Calculated properties

O (No. 136), pressurized to 4.5 GPa by rVV10 → net moment 1.0 μB per atom
MnAu2Ga (No. 225) by WC → net moment 1.0 μB per atom
Cd2MnS3 (P63mc), on the lattice of Cd2ZnS3 by r²SCAN+rVV10 → net moment 0.8 μB per atom
Li2MnSnSe4 (No. 82) by PBEsol+U+SOC → net moment 0.0 μB per atom
AgFeS2 (No. 82) by AM05 → net moment 0.0 μB per atom
Fe3Pt3Sb2As (No. 174) by MS0 → net moment 0.9 μB per atom
MnPt (No. 51) by HSE06 → net moment 0.0 μB per atom
Fe2GaC (C2/m) by PBEsol+SOC (remark: not the ground state) → net moment 0.5 μB per atom
LaRuCo2 (No. 12) by r2SCAN → net moment 0.8 μB per atom
LiFeF6 (No. 148), sheared by +3.6% between the [0001] and [11-20] axes by PBEsol0 → net moment 0.4 μB per atom
Fe7Pd (No. 229) by HSEsol → net moment 2.6 μB per atom
La2Mn2O3Te2 (No. 139), -1.6% (100) biaxial strain by r2SCAN → net moment 0.0 μB per atom
CoPt (No. 51) by TM (remark: not the ground state) → net moment 0.0 μB per atom [observed: CoPt (tetragonal, P4/mmm): saturation moment per atom = 1.18 μB (low temperature)]
Co2Pt (No. 164) by PBEsol → net moment 1.2 μB per atom
MnInGaTe4 (I-4), on the lattice of MgInGaTe4 by PBEsol+SOC → net moment 0.7 μB per atom
Mn2CoIn (F-43m) by PBEsol+SOC (remark: not the ground state) → net moment 2.0 μB per atom [observed: saturation moment per atom = 0.475 μB (polycrystal, 5 K, SQUID)]